Computed values

At the HSE06 hybrid DFT level, Al replacing Zr paired with Al replacing Zr (Al_Zr–Al_Zr) in monoclinic ZrO2 shows a binding energy Eb (energy cost of separating the pair) for Al_Zr⁰ + Al_Zr⁰ -> (Al_Zr-Al_Zr)⁰ of 1.89 eV and a binding energy Eb (energy cost of separating the pair) for Al_Zr⁻¹ + Al_Zr⁻¹ -> (Al_Zr-Al_Zr)⁻² of 0.08 eV.
According to r2SCAN meta-GGA, a random substitutional alloy of Al0.867Mn0.133As (space group F-43m) has a mean absolute spin magnetic moment within Mn atomic spheres of 3.90 μ_B.
At the r2SCAN+rVV10 with HSE06 band edges level, Sn replacing As (Sn_As) in CdCsAsSe3 (space group P21/c) shows a (0/-1) defect level above the top of the valence band of 1.25 eV and a (0/-1) defect level below the bottom of the conduction band of 1.58 eV.
At the r2SCAN with HSE06 band edges level, a vacancy on the Tb sublattice (V_Tb) in alpha-Tb2S3 (Wyckoff 4c, x = 0.19, y = 0.25, z = 0.5) (remark: further charges may be stable; 4f levels left out) shows a (+1/-3) defect level above the top of the valence band of 0.85 eV and a (+1/-3) defect level below the bottom of the conduction band of 0.48 eV.
According to r2SCAN with HSE06 band edges, an O self-interstitial (O_i) in T-TaYO4 (space group I41/a) has an unpaired electron count at charge +2 of 0.00, an unpaired electron count at charge +1 of 1, an unpaired electron count at charge 0 of 0.00 and an unpaired electron count at charge -2 of 0.00.
At the HSE06 hybrid DFT level, the (110) surface of TiO2-II (space group Pbcn) (ending in O over Ti, from the bulk band edges) shows an ionization potential (IP) of 8.03 eV. As measured, TiO2 (P42/mnm) has an ionisation energy of 8.2 eV ((110) face).
At the r2SCAN with HSE06 band edges level, Li on Mg's site in Mg2VN3 (space group Cmc21) (remark: further charges may be stable) shows a (0/-1) defect level above the top of the valence band of 0.45 eV and a (0/-1) defect level below the bottom of the conduction band of 2.61 eV.
According to r2SCAN with HSE06 band edges, a vacancy on the O sublattice (V_O) in MgBi2O4 (space group C2/m) (site multiplicity 4, Wyckoff letter i, coordinates 0.38, 0, 0.55) (remark: further charges may be stable) has a (+2/0) defect level above the top of the valence band of 2.52 eV and a (+2/0) defect level below the bottom of the conduction band of 0.71 eV.
According to r2SCAN+rVV10 with HSE06 band edges, H at an interstitial site (H_i) in Tc3Se4I (space group P21/c) has a (+1/0) defect level above the top of the valence band of 1.12 eV, a (+1/0) defect level below the bottom of the conduction band of 0.33 eV, a (0/-1) defect level above the top of the valence band of 1.28 eV and a (0/-1) defect level below the bottom of the conduction band of 0.17 eV.
According to r2SCAN+U+rVV10, a (31-1)-oriented surface of VF4 (space group P21/c) (outermost layer F (out of V2F2), subsurface 2 F, F, V2F (out of V2F2) and F) has an occupied surface-state energy relative to the VBM of 1.09 eV and a mean tensile surface stress (τ11 + τ22)/2 of -0.1 N/m.
At the r2SCAN with HSE06 band edges level, H at an interstitial site (H_i) in SrS2C2N2 (space group C2/c) (in the growth environment that most promotes this defect) shows a formation energy in the +1 charge state with the Fermi level at the valence band maximum of -0.26 eV, a formation energy in the 0 charge state with the Fermi level at the valence band maximum of 2.04 eV and a formation energy in the -1 charge state with the Fermi level at the valence band maximum of 4.62 eV.
According to r2SCAN meta-GGA, a (010)-oriented surface of CoMn5 (space group Cmmm) (outermost layer 2 Mn, subsurface MnCo) has an outward displacement of the outermost Mn atoms relative to the slab centre of 0.01 Å.